Q: What does rVV10 give for monoclinic PbGeF4 (space group P2_1)?
A: The formation energy per atom is -2.37 eV/atom.

Task: estimate the r2SCAN result for a neutral oxygen vacancy in cubic Sc2MgO4 (space group Fd-3m) (28-site supercell, all Δμ = 0 relative to the elemental phases) (remark: doubtful: it includes the strain energy of another functional's geometry).
Answer: ΔE_f 7.21 eV

Q: What does r2SCAN give for CuPt-ordered InGaP2?
A: The volume per atom is 23.0 Å3/atom.

Q: What does RPBE+D3 give for Bi4Sb4TeSe11 (space group Pm) (remark: doubtful: it includes the strain energy of another functional's geometry)?
A: The formation energy per atom is -0.32 eV/atom.

Q: What does rSCAN give for a (11-20) slab of wurtzite AlP (11.7-Å-thick slab)?
A: The conduction band minimum below the vacuum level is 3.90 eV.

Task: estimate the HSE06@PBE result for a free-standing 2D crystal of Bi4Sb2Te3S6 (remark: doubtful).
Answer: ionization energy 5.76 eV

Q: What does r2SCAN give for the (010) surface of HfMoAs2 (space group Imm2) (5.3 Å film)?
A: The work function is 4.44 eV.

Q: What does PBE give for a (11-20) slab of rhombohedral CuZnSe2 (space group R3m) (7.9-Å-thick slab)?
A: The electronic DOS in a window of about ±0.2 eV centered on the Fermi energy is 0.602 states/eV per atom.

Q: What does PBE give for a slab model of the (110) surface of GaAs (with a thickness of about 10 Å)?
A: The ionization energy is 4.94 eV.

Q: What does WC give for monoclinic BaTeO3 (space group P2_1/m)?
A: The volume per atom is 18.2 Å3/atom.
In the lab, it shows a volume of 18.76 Å³/atom (diffraction).

Q: What does PBE give for Sn2SiGeO8 (space group P1)?
A: The calculated density is 3.238 g cm⁻³, the average distance from each atom to its closest neighbor is 1.776 Å, the a-axis lattice constant is 5.135 Å, the b is 7.129 Å, the c-axis length is 7.459 Å and the mean separation ⟨d⟩ between silicon and its 4 closest neighbors is 1.638 Å.

Task: estimate the WC result for a (110) slab of rock-salt HfC (8.2-Å-thick slab) (remark: doubtful: it includes the strain energy of another functional's geometry).
Answer: E_surf 3.85 J/m2
As measured, HfC (phase not stated) has a mean surface energy of 1.825 J/m² (1773 K, multiphase equilibrium).

Task: estimate the HSE06 result for the (10-10) surface of wurtzite GaSb (space group P63mc) (7.5 Å film).
Answer: ionization energy 4.93 eV
In the lab, GaSb (F-43m) shows an ionisation energy of 4.76 eV.

Q: What does MACE-MPA-0 (machine-learned potential) give for orthorhombic Al2SiO5 (space group Cmcm)?
A: The B_0 is 222 GPa.
In the lab, Al2SiO5 (sillimanite, Pnma) shows a bulk modulus of 170.8 GPa (single crystal, 298 K, adiabatic).

Q: What does SevenNet-l3i5 (machine-learned potential) give for CdInAlO4 (space group R3m)?
A: The volume per atom is 12.7 Å3/atom.

Task: estimate the HSE06@PBE result for a sheet of In4TeSeS2 (space group Cm) (2 layers).
Answer: calculated minimum vertical band gap 1.825 eV